r²SCAN predicts that orthorhombic As3CsCu2Mg2 (Pmmm, #47) has a lattice constant a of 3.953 Å, a lattice constant b of 4.355 Å, a lattice constant c of 10.89 Å, a density of 4.722 g/cm³, a mean distance to the nearest neighbour of 2.685 Å and a shortest distance from Mg to its first shell of neighbours of 2.558 Å. GGA-PBEsol predicts that A-type O3Y2 (P-3m1, #164) has a lattice constant a of 3.637 Å, a lattice constant c of 5.783 Å, a density of 5.660 g/cm³ and a mean distance to the nearest neighbour of 2.257 Å. In the lab, O3Y2 (Ia-3) shows a density of 5.031 g/cm³ (theoretical density of full-dense solid). r²SCAN predicts that rhombohedral CdHg3S2Te2 (R3m, #160) (uniaxially strained by +1% along [1-100]) has a lattice constant a of 4.450 Å, a lattice constant c of 43.32 Å, a density of 6.986 g/cm³, a mean distance to the nearest neighbour of 2.660 Å, a shortest distance from Hg to its first shell of neighbours of 2.550 Å and a longest distance from Hg to its first shell of neighbours of 2.845 Å. r²SCAN gives monoclinic Ga3SbSe4Te2 (Cm, #8) a lattice constant a of 13.48 Å, a lattice constant b of 3.986 Å, a lattice constant c of 12.96 Å, a density of 5.009 g/cm³, a mean distance to the nearest neighbour of 2.462 Å and a β of the conventional cell of 120.8 °. r²SCAN predicts that monoclinic Sb6Se3Te (Pm, #6) has a lattice constant a of 7.226 Å, a lattice constant b of 4.178 Å, a lattice constant c of 10.33 Å, a density of 6.154 g/cm³, a mean distance to the nearest neighbour of 2.883 Å and a β of the conventional cell of 108.7 °. r²SCAN gives tetragonal AlAu2Ti (P4/mmm, #123) a lattice constant a of 3.076 Å, a lattice constant c of 6.965 Å, a density of 11.81 g/cm³ and a mean distance to the nearest neighbour of 2.751 Å. r2SCAN+rVV10 predicts that trigonal Ge2SbScTe5 (P3m1, #156) (under 1 GPa) has a lattice constant a of 4.178 Å, a lattice constant c of 16.93 Å, a density of 6.165 g/cm³, a mean distance to the nearest neighbour of 2.907 Å, a shortest distance from Sb to its first shell of neighbours of 2.946 Å and a longest distance from Sb to its first shell of neighbours of 3.227 Å. r²SCAN predicts that hexagonal MnN3Sr3 (P63/m, #176) has a lattice constant a of 7.669 Å, a lattice constant c of 5.261 Å, a density of 4.459 g/cm³, a mean distance to the nearest neighbour of 2.130 Å, a shortest distance from Sr to its first shell of neighbours of 2.649 Å and a longest distance from Sr to its first shell of neighbours of 2.847 Å. Measurements on it find a = 7.642 Å. GGA-PBEsol gives trigonal CdSe2Zn (P3m1, #156) (biaxial ε_∥ = -1.2%, (0001) plane) a lattice constant a of 4.079 Å, a lattice constant c of 6.899 Å, a density of 5.608 g/cm³, a mean distance to the nearest neighbour of 2.484 Å, a shortest distance from Zn to its first shell of neighbours of 2.435 Å and a longest distance from Zn to its first shell of neighbours of 2.476 Å. GGA-PBEsol gives tetragonal Bi2CdLi2Mg (P-4m2, #115) a lattice constant a of 4.799 Å, a lattice constant c of 6.756 Å, a density of 6.067 g/cm³ and a mean distance to the nearest neighbour of 2.929 Å. r²SCAN predicts that monoclinic AlCu4Li (C2/m, #12) (uniaxially strained by +2% along [001]) has a lattice constant a of 8.299 Å, a lattice constant b of 3.458 Å, a lattice constant c of 5.349 Å, a density of 6.604 g/cm³, a mean distance to the nearest neighbour of 2.535 Å and a shortest distance from Li to its first shell of neighbours of 2.540 Å. GGA-PBEsol gives cubic Mg6MnO8 (Fm-3m, #225) a lattice constant a of 8.374 Å, a density of 3.719 g/cm³ and a mean distance to the nearest neighbour of 2.008 Å. Experiment gives it a = 8.381 Å (ordered defect rock salt, cubic).